Calculated properties

Q: What does r²SCAN+D3(BJ) give for Pt4SSe4Te3 (Cm, No. 8)?
A: The lattice parameter along the a axis is 21.99 Å, the b-axis length is 3.830 Å, the c-axis length is 6.607 Å, the ρ_calc is 9.439 g cm⁻³, the mean nearest-neighbour distance is 2.537 Å and the lattice parameter β (conventional cell) is 107.2 °.

Task: estimate the RPBE result for NiSi2 (Fm-3m) (at 9 GPa).
Answer: electronic density of states near the Fermi level (within about 0.2 eV) 0.282 states/eV per atom and mean Fermi velocity ⟨v_F⟩ 6.379 10⁵ m/s

Task: estimate the GFN1-xTB (tight binding) result for Ga4As3Sb (R3m, No. 160) (-2.4% isotropic strain within the (0001) plane).
Answer: average volume per atom 24.5 Å³ per atom

Task: estimate the SevenNet-0 (machine-learned potential) result for Al3PAsSb (Imm2, No. 44).
Answer: lowest zone-center optical phonon frequency (negative if imaginary) 76.49 cm⁻¹

Task: estimate the PBEsol result for B2 ruthenium monosilicide (+3% isotropic strain within the (110) plane) (remark: doubtful).
Answer: electronic density of states near the Fermi level (within about 0.2 eV) 0.123 states/eV per atom

Q: What does PBE give for Ga2PSb (P3m1, No. 156)?
A: The average volume per atom is 25.3 Å³ per atom.

Q: What does GFN1-xTB (tight binding) give for SnSi5C6 (C2) (at 10 GPa) (remark: doubtful)?
A: The electron band mass is 0.42 m0.

Q: What does PBE+D3(BJ) give for Ga3P2As (Imm2, No. 44) (remark: doubtful)?
A: The electron band mass is 0.09 m0.

Q: What does r2SCAN give for RhCu (R-3m, No. 166) (P = 12 GPa)?
A: The average volume per atom is 12.2 Å³ per atom.

Experiment gives Ru (P63/mmc) a volume of 13.57 Å³/atom (diffraction).
Task: estimate the PBEsol result for face-centered cubic ruthenium.
Answer: average volume per atom 13.3 Å³ per atom

In experiments on Si3N4 (P63/m), the volume is 10.40 Å³/atom (295 K, diffraction).
Q: What does PET-OMat-S (machine-learned potential) give for beta-Si3N4 (P63/m) (started as P63)?
A: The average volume per atom is 10.6 Å³ per atom.

Q: What does r2SCAN give for BiTaO2Se2 (Cmmm, No. 65) (remark: doubtful: it includes the strain energy of another functional's geometry)?
A: The formation energy per atom is -1.21 eV per atom.